First-principles data

[r2SCAN+D4] YGeTe₃ (space group R3̄, #148): crystallographic density Dx = 5.30 g/cc, energy above the convex hull of competing phases = -14 meV atom⁻¹
[r2SCAN] PtO₂ (space group Fd3̄m, #227), temperature: 300: κL along the highest-κ direction at 300 K (r2SCAN, BTE) = 95.44 W m-1 K-1, worst-direction phonon thermal conductivity kph at 300 K (Boltzmann transport, r2SCAN) = 95.44 W m-1 K-1, anisotropy factor κ_lat(max)/κ_lat(min) at T = 300 K from the BTE with the r2SCAN meta-GGA = 1.00, isotropic average of the lattice thermal conductivity tensor at 300 K without isotopic disorder (phonon Boltzmann equation, r2SCAN meta-GGA) = 99.53 W m-1 K-1, r2SCAN BTE mode-averaged phonon linewidth normalized by frequency at 300 K = 0.2 %, phonon mean free path at 50% cumulative lattice thermal conductivity at 300 K (BTE, r2SCAN) = 265.7 nm
[r2SCAN] ZnGeO3 (space group R3m): heat of formation = -1.6 eV atom⁻¹
[r2SCAN+rVV10] Cs₂Te₂S (space group Cc, #9): heat of formation = -1.0 eV atom⁻¹
[vdW-DF-cx] AuCl (space group P4₂/ncm, #138): theoretical band gap Eg = 1.8 eV
[r2SCAN] CsLiAu₂Cd (space group I4̄m2, #119): cell volume per atom = 27 Å3/atom
[r2SCAN] Cs2SiCl4 (space group Cm): crystallographic density Dx = 2.91 g/cc, energy above the convex hull of competing phases = 149 meV atom⁻¹, E_coh per atom = 3.26 eV atom⁻¹
[r2SCAN+rVV10] PbPdF₈ (space group P1̄, #2): heat of formation = -1.7 eV atom⁻¹
[r2SCAN] Lu₂RhIn₈ (space group P4/mmm, #123): crystallographic density Dx = 9.07 g/cc, energy above the convex hull of competing phases = -2 meV atom⁻¹, E_coh per atom = 3.48 eV atom⁻¹, N(EF) = 0.38 per eV per atom
[r2SCAN] MgTaOs₂ (space group Fm3̄m, #225): crystallographic density Dx = 15.89 g/cc, energy above the convex hull of competing phases = 83 meV atom⁻¹, E_coh per atom = 6.71 eV atom⁻¹, N(EF) = 0.75 per eV per atom
[r2SCAN] L12 TiZn₃ (space group Pm3̄m, #221): total magnetic moment per atom = 0.0 μB per atom
[r2SCAN] Zr₃Sn (space group P6₃/mmc, #194): energy above the convex hull of competing phases = 37 meV atom⁻¹, N(EF) = 0.80 per eV per atom
[r2SCAN] VSiN₃ (space group Cc, #9): heat of formation = -0.9 eV atom⁻¹
[linear response in PBEsol] LiHg₃ (space group P6₃/mmc, #194): electron-phonon coupling parameter λel-ph = 0.72
[the Bethe-Salpeter equation (on r2SCAN's bands)] KCuO (space group Pnma, #62): lowest singlet exciton binding energy from the Bethe–Salpeter equation = 0.827 eV, energy offset ΔE of the lowest optically bright exciton from the lowest singlet state = 187 meV, total oscillator strength per unit volume of the lowest-energy bright exciton = 0.57 per nm³, oscillator strength of the first bright exciton along its strongest polarization direction = 1.7 per nm³, energy of the lowest singlet exciton relative to the lowest triplet = 233.8 meV
[r2SCAN] Pb2OF2 (space group Cmme): theoretical min. direct gap = 3.21 eV
[a learned potential, harmonic, on a structure that the potential relaxed and DFT didn't] Rh₂Sn (space group Pnma, #62), element: Sn: frequency of the softest zone-centre optic mode with a machine-learning interatomic potential (negative when imaginary) = 67 cm^-1, highest zone-centre mode wavenumber from an ML force field neglecting LO/TO splitting = 241 cm^-1, minimum phonon frequency over cell-doubling q-points with a machine-learned interatomic potential (negative values denote imaginary frequencies) = 40 cm^-1, MLIP minimum phonon frequency ω_min (negative if imaginary, otherwise 0) = 0 cm^-1, MLIP maximum phonon frequency = 245 cm^-1, mean phonon frequency ⟨ω⟩ (MLIP) = 152 cm^-1
[r2SCAN+rVV10] RbPS₂F₂ (space group C2/c, #15): cell volume per atom = 23 Å3/atom
[r2SCAN] Ti₂SnO₆ (space group C2/m, #12), window: 120 400: dominant Raman peak position (120–400 cm⁻¹ window) = 314 cm^-1, Raman scattering efficiency of the strongest peak in the 120–400 cm⁻¹ range = 284.4 10⁻⁹ per cm and steradian, combined scattering efficiency of all Raman peaks from 120 to 400 cm⁻¹ (longitudinal optical phonons omitted) = 559.1 10⁻⁹ per cm and steradian, area of the strongest Raman peak at 120–400 cm⁻¹ normalized to the total area above 50 cm⁻¹ (LO phonons omitted) = 14 %, maximum phonon frequency ω_max at the Gamma point (no NAC) = 790 cm^-1
[an optimally tuned hybrid with spin-orbit coupling] PbICl (space group Pnma, #62): theoretical band gap Eg = 3.3 eV
[r2SCAN+rVV10] Ca₃PN (space group Pnma, #62): crystallographic density Dx = 2.66 g/cc, energy above the convex hull of competing phases = -114 meV atom⁻¹, E_coh per atom = 4.28 eV atom⁻¹
[anisotropic Eliashberg theory in r2SCAN] Ti₂TcIn (space group P4/mmm, #123): Tc within anisotropic Migdal-Eliashberg theory at the r2SCAN level = 0.0 K
[r2SCAN] Ba-I: total magnetic moment per atom = 0.0 μB per atom
[HSE06+D3] CdCl2 (space group R-3m): heat of formation = -1.3 eV atom⁻¹ [expt.: formation enthalpy = -389 kJ/mol (298 K)]
[G0W0 with spin-orbit coupling] Li₂SnSiS₄ (space group Cm, #8): theoretical band gap Eg = 3.1 eV
[HSE06] KSr2GaTe4 (space group I-42m): theoretical min. direct gap = 2.39 eV, crystallographic density Dx = 4.85 g/cc, energy above the convex hull of competing phases = 100 meV atom⁻¹
[r2SCAN] Tb3AlSi3O12 (space group Ia-3) (remark: 4f levels left out): theoretical min. direct gap = 4.06 eV
[PBEsol] LaPdSi (space group P2₁3, #198): theoretical band gap Eg = 0.0 eV
[r2SCAN] KBi2Te4 (space group P4/mmm): solar absorptance αs (flat surface) = 29 %, −Re(ε)/Im(ε) at a wavelength of 633 nm = 1.75, reflectance R at λ = 633 nm = 70 %, absolute reflectance anisotropy between polarizations at 633 nm = 57 points
[r2SCAN+rVV10] Li₂ZnCl₄ (space group I4̄2m, #121): cell volume per atom = 22 Å3/atom [expt.: Li2ZnCl4 (Fd-3m): volume = 19.77 Å³/atom (diffraction)]
[r2SCAN+rVV10] NiTe (space group R3m, #160): heat of formation = -0.2 eV atom⁻¹ [expt.: NiTe (P63/mmc): formation enthalpy = -38 kJ/mol (298 K)]
[r2SCAN, for one domain at 0 K] wurtzite ZnTe (space group P63mc): absolute c-axis piezoelectric strain coefficient d33 = 1.7 pC/N